DFT results

Formula  Space group  Case  Theory  Result  experimental value
Gd2MgTe4  #164  -  r²SCAN  ρ 5.59 g/cm^3; ΔE vs. competing phases 47 meV atom⁻¹; cohesion energy 4.13 eV/atom  -
PbBi2S4  #166  -  HSE06  theoretical direct band gap 1.34 eV  -
LiIrB  Fddd  -  GGA-PBE  ρ 9.44 g/cm^3; ΔE vs. competing phases 63 meV atom⁻¹; cohesion energy 5.52 eV/atom; electronic DOS g(EF) 0.09 per eV per atom  -
Si5As3H  #12  -  r2SCAN+rVV10  net spin moment 0.00 μB per atom  -
BaPbMn2O6  #194  -  r²SCAN  net spin moment 0.00 μB per atom  -
Ruddlesden-Popper Sr2ZrO4  #139  -  HSE06  theoretical bandgap 4.73 eV  -
Mn2MoO6  P312  -  r2SCAN+U  maximum atomic magnetic moment μ_max 4.20 μ_B; spontaneous magnetization 0.24 T; E(lowest non-FM order) − E(FM) -9 meV per magnetic atom  -
NbReSe4  Cm  -  r2SCAN+rVV10  mean atomic volume 21.5 Å3/atom  -
Ca4FeSe5  R-3m  -  r²SCAN  net spin moment 0.00 μB per atom  -
SrCa2SiH2  Pnma  -  r²SCAN  mean atomic volume 21.9 Å3/atom  -
iron(III) fluoride  #182  ion: Li, by: interstitial, directions: 1  r2SCAN+U (on a learned potential's structures, which DFT didn't relax again where its forces were small, with any size correction from that potential's own relaxations)  migration energy of interstitial lithium 0.37 eV  -
bismuth sulfoiodide  #87  -  r²SCAN  ρ 4.41 g/cm^3; ΔE vs. competing phases 34 meV atom⁻¹; cohesion energy 2.62 eV/atom  BiSI (Pnma): density = 6.87 g/cm³ (298 K, X-ray)
Re7B3  #186  wavelength: 633, thickness: 10  r²SCAN  smallest eigenvalue of the plasma frequency tensor 3.09 eV; optical reflectivity at a wavelength of 633 nm 60 %; quasi-static Q_LSPR (−ε1/ε2) at 633 nm 0.00; CIELAB lightness 80; CIELAB a* 1; colour coordinate b* 4  -
Fe3CoP2  #11  -  r²SCAN  mean atomic volume 10.9 Å3/atom  -
Mg3MnSe4  P-4m2  -  r2SCAN+rVV10  elastic shear modulus 16 GPa; Young's modulus E 45 GPa  -
Tl3OsO5  #51  transition: Néel  r2SCAN fit to orders, Monte Carlo  T_N (fit to magnetic configurations) 47 K  -
SrZnSbF  P4/nmm  -  r²SCAN  net spin moment 0.00 μB per atom  -
Pd5AgP  #123  -  r²SCAN  net spin moment 0.00 μB per atom  -
LiReF5  #2  -  r²SCAN  E_f -2.59 eV/atom  -
cobalt monohydride  #194  -  GGA-PBE  maximum atomic magnetic moment μ_max 1.26 μ_B; spontaneous magnetization 1.18 T; Fermi-level spin polarization magnitude 71 %; E(lowest non-FM order) − E(FM) 48 meV per magnetic atom  CoH (Fm-3m): ordered moment = 1.3 μB (powder, for Co)
SrGa3Te4  P-3m1  -  r2SCAN+rVV10  ρ 4.91 g/cm^3; cohesion energy 3.38 eV/atom  -
CsMnCrI6  #5  -  r2SCAN+U  maximum atomic magnetic moment μ_max 4.54 μ_B; spontaneous magnetization 0.25 T; E(lowest non-FM order) − E(FM) 31 meV per magnetic atom  -
TlScZrS6  #12  -  HSE06  theoretical bandgap 1.84 eV  -
HfTaO3N  #4  -  HSE06  theoretical bandgap 4.34 eV  Ta0.5Hf0.5N0.5O1.5 (alloy, P21/c): band gap = 2.27 eV (diffuse reflectance)